First-principles data

When α-V₂O₅ (-0.5% equibiaxial strain in (100)) is calculated with DFT-PBEsol, the mean atomic volume is 13 Å3/atom. Experiment gives unstrained V2O5 (Pmmn) a volume of 12.91 Å³/atom (diffraction).
When ordered BaZr₀.₅Ti₀.₅S₃ (P3̄m1) (-1.2% equibiaxial strain in (112̄0)) is calculated with rev-vdW-DF2, the mean atomic volume is 24 Å3/atom.
We ran PET-OMat-S (machine-learned potential) on EuGe2-type CaSi2 (P-3m1) and found that its mean atomic volume is 21 Å3/atom. When it is measured, the volume is 22.25 Å³/atom (diffraction).
We ran SevenNet-l3i5 (machine-learned potential) on Pb₃HfTi₂O₉ (P4mm) and found that its mean atomic volume is 14 Å3/atom.
We ran MEAM (force field) on SiC (Imm2) (remark: doubtful: it relaxed to a cell whose proportions differ from the given one's by over 8%) and found that its mean atomic volume is 11 Å3/atom. Experiment gives SiC (R3m) a volume of 10.35 Å³/atom (diffraction).
We ran PET-OMat-S (machine-learned potential) on MnB₂ (P6/mmm) and found that its mean atomic volume is 8 Å3/atom. When it is measured, the volume is 7.92 Å³/atom (diffraction).
We ran PET-MAD-S 1.6 (machine-learned potential) on B₈N₇P (Pm) (+1.6% axial strain in the [010] direction) and found that its mean atomic volume is 7 Å3/atom.
We ran MACE-MPA-0+D3(BJ) (machine-learned potential) on ordered BaZr₀.₅Ti₀.₅O₃ (P4/mmm) (+1.2% axial strain in the [110] direction) and found that its mean atomic volume is 14 Å3/atom.
We ran PET-MAD-S 1.6 (machine-learned potential) on V₂NbMo₂C₅ (I4/mmm) and found that its mean atomic volume is 10 Å3/atom.
We ran PET-OMat-S (machine-learned potential) on MnPd4 (I4/mmm) and found that its mean atomic volume is 15 Å3/atom.
When TiSi3O8 (R3m) is calculated with PBEsol+U, the mean atomic volume is 19 Å3/atom.
We ran MACE-MPA-0 (machine-learned potential) on CaLaFeTiO₆ (F4̄3m) and found that its mean atomic volume is 12 Å3/atom.
We ran DFT-PBEsol on Zr2CN (R-3m) (-2.25% uniaxial strain along [11-20]) and found that its mean atomic volume is 12 Å3/atom.
When hcp Zn (P63/mmc) is calculated with DFT-PBE, the mean atomic volume is 15 Å3/atom. When it is measured, the volume is 15.21 Å³/atom (diffraction).
When W₆MoN₇ (Cm) is calculated with DFT-PBE, the mean atomic volume is 10 Å3/atom.
When Tl (P6₃/mmc) is calculated with DFT (LDA), the mean atomic volume is 28 Å3/atom. When it is measured, the volume is 28.57 Å³/atom (297 K, diffraction).
When ordered W₀.₅Mo₀.₅O₃ (Imma) (+1% equibiaxial strain in (100)) is calculated with PET-OMAD-S (machine-learned potential), the mean atomic volume is 14 Å3/atom.
We ran MEAM (force field) on CoMn (Pmmn) and found that its mean atomic volume is 12 Å3/atom.
When Ru₃PtRh₂ (P3m1) (-3% equibiaxial strain in (0001)) is calculated with PET-OMat-S (machine-learned potential), the mean atomic volume is 14 Å3/atom.
We ran WC on ordered InGa₀.₅Al₀.₅O₃ (P6̄m2) (at 9 gigapascals) and found that its mean atomic volume is 11 Å3/atom.
We ran DFT-PBE on TaHfC (P3m1) and found that its mean atomic volume is 15 Å3/atom.
When Li₂MnCoAs₂ (P4̄m2) (-1.6% axial strain in the [100] direction) is calculated with MACE-MPA-0 (machine-learned potential), the mean atomic volume is 15 Å3/atom.
We ran DFT-r2SCAN on ScGaN2 (P3m1) and found that its mean atomic volume is 13 Å3/atom.
When NbSiC2 (P-4m2) is calculated with DFT (LDA), the mean atomic volume is 12 Å3/atom.
We ran DFT-r2SCAN on PbSrFeBiO6 (F-43m) (remark: not the ground state; doubtful) and found that its mean atomic volume is 13 Å3/atom.
We ran PBE+D3(BJ) on HfPd₂Te₄Se₂ (P3m1) (-0.8% equibiaxial strain in (0001)) and found that its mean atomic volume is 24 Å3/atom.
We ran r²SCAN+D3(BJ) on ordered Sb₂S₁.₅Se₁.₅ (Pm) (+0.5% axial strain in the [010] direction) and found that its mean atomic volume is 26 Å3/atom.
When YInB2N4 (P2/m) is calculated with DFT-PBEsol, the mean atomic volume is 13 Å3/atom.
We ran revPBE+D3(BJ) on anatase-type SnO₂ (+2.4% equibiaxial strain in (001)) and found that its mean atomic volume is 14 Å3/atom. In the lab, unstrained SnO2 (P42/mnm) shows a volume of 11.91 Å³/atom (diffraction).
When Ta₆AgAl (Pm3̄) (+0.75% equibiaxial strain in (001)) is calculated with EAM (force field), the mean atomic volume is 19 Å3/atom.
When BrF₃ (Cmc2₁) (+1% axial strain in the [001] direction) is calculated with rev-vdW-DF2, the mean atomic volume is 16 Å3/atom. Experiment gives unstrained BrF3 (Cmc21) a volume of 16.07 Å³/atom (diffraction).
When SnSi3 (P-4m2) is calculated with DFT-r2SCAN, the mean atomic volume is 23 Å3/atom.